NbScSr$_{2}$O$_{6}$ (space group R$\bar{3}$)
functional: r2SCAN+D3(BJ)-ATM
lowest zone-centre optic mode frequency (negative when imaginary): -32.13 1/cm
average high-frequency dielectric constant: 4.508
long-wavelength refractive index n$_{∞}$ averaged over polarisation directions: 2.123
birefringence Δn (n$_{e}$ − n$_{o}$): -0.020

Pb$_{2}$Sc$_{3}$ (space group R$\bar{3}$m)
functional: DFT (r2SCAN)
remark: without LO-TO splitting
highest optical phonon frequency at Γ: 265 1/cm

Pb$_{2}$Cd$_{4}$Se$_{3}$STe$_{2}$ (space group C2)
functional: PBEsol+D3(BJ)
electron effective mass: 0.31 m0

beta-GaS (space group P63/mmc)
functional: r2SCAN+D3(BJ)
mean atomic volume: 21.4 Å^3/atom
expt.: volume 21.57 Å³/atom (diffraction)

Ba3Sc4O9 (space group R-3m)
functional: DFT (r2SCAN)
mean atomic volume: 14.4 Å^3/atom

Na3MnH6 (space group R-3)
functional: DFT-PBEsol
mean atomic volume: 10.5 Å^3/atom

BeTe (space group F-43m), +1% uniaxial strain along [001]
functional: PET-MAD-S 1.6 (machine-learned potential)
mean atomic volume: 22.8 Å^3/atom

HfIn$_{2}$CdO$_{6}$ (space group R3)
functional: WC
remark: doubtful: it includes the strain energy of another functional's geometry
formation energy: -2.04 eV atom⁻¹

Al$_{2}$GaTe$_{3}$ (space group C2/m)
functional: PET-OMAD-S+D3(BJ) (machine-learned potential)
bulk modulus: 31 GPa

RuCo$_{3}$Sr$_{8}$ (space group Pm$\bar{3}$m), on the lattice of Sr8RuIr3
functional: DFT (LDA)
remark: doubtful
magnetic moment per atom: 0.11 Bohr magnetons per atom

Ga$_{3}$Al$_{3}$P$_{4}$As$_{2}$ (space group P3m1)
functional: DFT (r2SCAN)
mean atomic volume: 21.2 Å^3/atom

ZnCd$_{5}$Se$_{2}$S$_{2}$Te$_{2}$ (space group Cm)
functional: DFT-PBEsol
electron effective mass: 0.07 m0

ScAcTeO$_{6}$ (space group P312), +2% uniaxial strain along [0001], other dimensions held
functional: PBEsol+D3(BJ)
remark: without LO-TO splitting
highest optical phonon frequency at Γ: 673 1/cm

V$_{2}$Hf$_{2}$C$_{3}$ (space group I4/mmm)
functional: r2SCAN+SOC
formation energy: -0.63 eV atom⁻¹

In$_{5}$Ag (space group P$\bar{6}$2m)
functional: WC
near-Fermi-level density of states (DOS, window half-width ≈ 0.2 eV): 0.442 states/eV per atom

Sc3AlN4 (space group Cmmm), -1.5% biaxial strain in the (001) plane
functional: PET-OMat-S (machine-learned potential)
E$_{strain}$: 7.178 meV per atom
average in-plane stress (tensile positive): -7.191 GPa